DFT results

| formula | symmetry | system | experiment | functional | calculated band gap [eV] |
|---|---|---|---|---|---|
| ZnCdGa4O8 | C2/m | +3.6% shear strain between [001] and [010] | - | PBEsol | 0.86 |
| Ca₂RhNiZn | #44 | at 6 GPa | - | r2SCAN+rVV10 | 0.00 |
| K3La3S3TeSe2 | Cm | - | - | HSE06 | 2.91 |
| ZrTiTe₄ | #10 | - | - | BEEF-vdW | 0.00 |
| La₂YCu₃O₆ | #12 | - | - | DD-r2SCANH | 4.43 |
| LaZrCo₂Ge₂ | #164 | - | - | HSEsol | 0.00 |
| white tin (Sn) | - | -2% biaxial strain in the (110) plane | unstrained Sn (I41/amd): band gap 0 eV (a metal, no gap) | HSE06 | 0.00 |
| Ir2C | Pnnm | - | - | LDA | 0.00 |
| CsLiGeF₆ | #149 | -1.5% biaxial strain in the (0001) plane | - | HSE06 | 8.50 |
| Sr₂TeH₂ | #139 | on the lattice of Ca2TeH2 | - | HSE06 | 2.34 |
| Hf₄GaSi | #97 | - | - | HSEsol+SOC | 0.00 |
| CdMg₃ZnS₂Te₃ | #8 | -2.4% biaxial strain in the (001) plane | - | LAK | 1.97 |